Calculated properties

HSE06@PBE run on Zn6S5Se (P3m1) finished: calculated smallest direct gap = 2.722 eV
RPBE run on lithium niobate (LiNbO3) (Pna21), -1.2% biaxial strain in the (001) plane finished: calculated smallest direct gap = 3.304 eV [observed: unstrained LiNbO3 (R3c): smallest direct gap 4.12 eV (optical absorption)]
DFT (PBE) run on zinc sulphide (ZnS) (P63mc), +2.25% shear strain between [1-100] and [0001] finished: calculated smallest direct gap = 1.985 eV [observed: unstrained ZnS (β, F-43m): band gap 3.6 eV (0 K)]
mBJ run on Sr2HfSnO6 (P4/m) finished: calculated smallest direct gap = 5.454 eV
DFT-LDA run on InGaP2 (P3m1), -3% biaxial strain in the (0001) plane finished: calculated smallest direct gap = 0.610 eV [observed: unstrained InGaP2 (alloy, F-43m): band gap 1.9 eV (295 K)]
vdW-DF run on cubic perovskite AlBiO3 finished: calculated smallest direct gap = 2.031 eV
DFT (PBEsol) run on CdZnSn2O6 (R3), -0.75% biaxial strain in the (10-10) plane finished: calculated smallest direct gap = 1.284 eV
HSE06@PBE run on CdZn2SSe2 (P3m1), at 1.5 GPa finished: calculated smallest direct gap = 2.309 eV
GW (G₀W₀@PBEsol) run on yttrium orthoaluminate (YAlO3) (R-3c) finished: calculated smallest direct gap = 7.280 eV
r²SCANh+D4 run on Cu2InGaO4 (C2/m), +2% uniaxial strain along [001] finished: calculated smallest direct gap = 1.847 eV
HSE06@PBE run on NaLiAg2In4S8 (C2), +4.5% biaxial strain in the (001) plane finished: calculated smallest direct gap = 1.938 eV
r2SCAN meta-GGA run on WMoSTe3 (Imm2), -3% biaxial strain in the (010) plane finished: calculated smallest direct gap = 0.669 eV
GW (G₀W₀@PBEsol) run on Ca3AsCl3 (Pm-3m) finished: calculated smallest direct gap = 3.312 eV
DFT (PBEsol) run on MgCdZn4S6 (R3m) finished: calculated smallest direct gap = 1.752 eV
GW (G₀W₀@PBE) run on AlBN2 (P3m1) finished: calculated smallest direct gap = 6.651 eV
HSE06 hybrid DFT run on Pb7S4Se3 (R3m) finished: calculated smallest direct gap = 0.709 eV
HSEsol run on GeBi2Sb2Se7 (P3m1) (remark: doubtful: the step to a band edge, which was taken from another method's bands, may not hold here) finished: calculated smallest direct gap = 0.382 eV
PBE0 run on indium(III) oxide (In2O3) (Pbca), +0.75% shear strain between [100] and [001] finished: calculated smallest direct gap = 3.353 eV [observed: unstrained In2O3 (cubic, Ia-3): band gap 2.8 eV (direct)]
GLLB-SC run on K2Zn3N2Te (P6/mmm), at 1.5 GPa finished: calculated smallest direct gap = 2.390 eV
DFT-LDA run on ordered In1.5Al0.5O3 (Cm), at 4 GPa finished: calculated smallest direct gap = 1.603 eV
DFT-LDA run on Hf2TeSeS2, nanosheet, +0.5% biaxial strain in its plane finished: calculated smallest direct gap = 0.678 eV
DFT (PBEsol) run on ordered Mg0.5Cd0.5Te (R3m) finished: calculated smallest direct gap = 1.279 eV
SCAN run on CsRbTeI6 (F-43m) finished: calculated smallest direct gap = 1.740 eV
HSE06+D3(BJ) run on alpha-quartz silica (P3121), +1.5% biaxial strain in the (0001) plane, other dimensions held finished: calculated smallest direct gap = 7.656 eV [observed: unstrained SiO2 (P42/mnm): optical gap 8.75 eV (single crystal, 290 K, optical absorption threshold)]
TPSS run on zinc-blende cadmium telluride, +0.5% biaxial strain in the (110) plane finished: calculated smallest direct gap = 0.771 eV [observed: unstrained CdTe (F-43m): band gap 1.56 eV (0 K)]
HSE06@PBE run on Bi3SbSe3Te3 (Cm), +3% biaxial strain in the (001) plane finished: calculated smallest direct gap = 0.938 eV
DFT (PBEsol) run on LaYAl2O6 (R32), +2% uniaxial strain along [0001] finished: calculated smallest direct gap = 4.448 eV
HSE06 hybrid DFT run on MgBi2SnO6 (Cm), on the lattice of MnBi2SnO6 finished: calculated smallest direct gap = 4.163 eV
HSE06@PBE run on Mg6CdZnSe8 (Cmmm), +1% biaxial strain in the (100) plane, other dimensions held finished: calculated smallest direct gap = 1.043 eV
HSE06 hybrid DFT run on cubic germanium telluride finished: calculated smallest direct gap = 0.347 eV
MS2 run on ordered In0.25Al0.75P (R3m), on the lattice of InAl3As4 finished: calculated smallest direct gap = 1.752 eV
HSE06 hybrid DFT run on MgZnSi2N4 (Pc), +2.4% uniaxial strain along [010], other dimensions held finished: calculated smallest direct gap = 5.261 eV